SrPbHfTiO6 (I-4) by DFT-PBEsol -> mean atomic volume 12.8 Å³ per atom
C15 YNi2 by SevenNet-0 (machine-learned potential) -> mean atomic volume 15.4 Å³ per atom [experimental value: volume 15.36 Å³/atom (diffraction)]
HfZrZn (I4mm) by DFT-PBEsol -> mean atomic volume 19.4 Å³ per atom
ZnInAlS4 (R3m) by PET-MAD-S 1.6 (machine-learned potential) -> mean atomic volume 20.4 Å³ per atom
GeSi3 (C2/m) by GFN1-xTB (tight binding) -> mean atomic volume 22.5 Å³ per atom
GaAlP2 (R3m) by DFT-PBE -> mean atomic volume 20.9 Å³ per atom
Si4GeC3 (P-43m) by DFT (LDA) -> mean atomic volume 12.3 Å³ per atom
Ni4SiGe3 (Pm) by PET-OMat-S (machine-learned potential) -> mean atomic volume 13.3 Å³ per atom
In5GaN6 (Cm) by DFT (LDA) -> mean atomic volume 14.6 Å³ per atom
bridgmanite (MgSiO3) (Pnma) by DFT (LDA) -> mean atomic volume 8.0 Å³ per atom [experimental value: volume 8.13 Å³/atom (diffraction)]
SnSi3O8 (C2/m) by SevenNet-l3i5 (machine-learned potential) -> mean atomic volume 9.0 Å³ per atom
antifluorite Mg2Ge by PET-MAD-S 1.6+D3(BJ) (machine-learned potential) -> mean atomic volume 21.1 Å³ per atom